DFT results

the Zr-Mn-In compound Zr₅MnIn₃ in P6₃/mcm was studied in DFT (r2SCAN), where its volume equals 22 Å³ per atom.
Within r2SCAN+rVV10, O2H4SeBr2 in P1 is found to have a formation energy of -0.7 eV per atom.
Within PET-OMAD, rosiaite-type O₆Sb₂Sr is found to have a rise of pressure for each kelvin at fixed volume and 300 K by a learned potential of 1.02 MPa/K.
BaCo2(AsO4)2 in R-3 was studied in DFT (r2SCAN), where its formation energy equals -1.7 eV per atom.
Within HSEsol, KScCl₃ (potassium scandium chloride) in P6₃/mmc is found to have a formation energy of -2.1 eV per atom.
Na₃FeN₂ (sodium iron nitride) in P4₂/mnm was studied in DFT (r2SCAN), where its formation energy equals 0.0 eV per atom.
Within DFT (PBE), RbLiO (rubidium lithium oxide) in Pnma is found to have a volume of 18 Å³ per atom. Measurements on it find a volume of 17.11 Å³/atom (diffraction).
F₄O₄OsTh in F-43m was studied in G0W0 from r2SCAN, before the exciton, where its calculated band gap by G0W0, before the exciton equals 6.26 eV.
beta-W was studied in DFT (r2SCAN), where its magnetic moment equals 0.0 μB per atom.
Within r2SCAN+rVV10, BiGeO₆Ta in P-42₁m is found to have a magnetic moment of 0.0 μB per atom.
Mn₃CrSe₄ (manganese chromium selenide) in Pmn2₁ was studied in DFT (r2SCAN), where its density equals 4.45 g/cm³, its energy above competing phases equals 104 meV/atom and its cohesive energy equals 3.70 eV/atom.
Within DFT (r2SCAN), Li₂ZnO₂ (lithium zinc oxide) in Pbcn is found to have a volume of 9 Å³ per atom.
BaSi3P4S in I212121 was studied in r2SCAN+rVV10, where its volume equals 21 Å³ per atom.
LiCaH₃ (lithium calcium hydride) in Imma was studied in DFT (r2SCAN), where its volume equals 10 Å³ per atom.
AlBN₂ in P2₁/c (compare: mixture) was studied in RPBE, where its volume in RPBE equals 10.05 Å³ per atom and its formation energy in RPBE equals -1.012 eV per atom.
Within r2SCAN+U, B₇BeMn₈O₃₂Pb₈ in P1 is found to have a shear modulus of 33 GPa and a Young's modulus of 86 GPa.
Within r2SCAN+rVV10, Li₂EuBe₂Si₂ (lithium europium beryllium silicide) in R-3m (remark: the magnetic order is undecided) is found to have a largest atomic moment of 6.70 μB, a magnetisation of 0.00 T, a size of the spin polarisation at Fermi level of 0.0 % and a lead of parallel spins over the best other order of -2 meV per magnetic atom.
LuSc3O6 in C2/c was studied in DFT (PBE), where its formation energy equals -3.4 eV per atom.
Within r2SCAN+rVV10, KO₂Sb in C2/c is found to have a bulk modulus of 36 GPa.
Within DFT (r2SCAN), Nd₃Ru₄Os₂P₆ (neodymium ruthenium osmium phosphide) in I4/mmm (remark: 4f moments left out) is found to have a magnetic moment of 0.0 μB per atom.
Within r2SCAN+rVV10, Hg9O8Cl2 in P-1 is found to have a density of 9.90 g/cm³, an energy above competing phases of 28 meV/atom and a cohesive energy of 2.18 eV/atom.
Ba₂AlPaO₆ (barium aluminum protactinium oxide) in Fm-3m was studied in hybrid DFT (HSE06), where its calculated least direct gap equals 5.16 eV.
Within hybrid DFT (HSE06), BaGeMn₂Te in I4mm is found to have a calculated least direct gap of 0.61 eV.
Within r2SCAN+U, NaCo2F6 in P1 is found to have a formation energy of -2.4 eV per atom.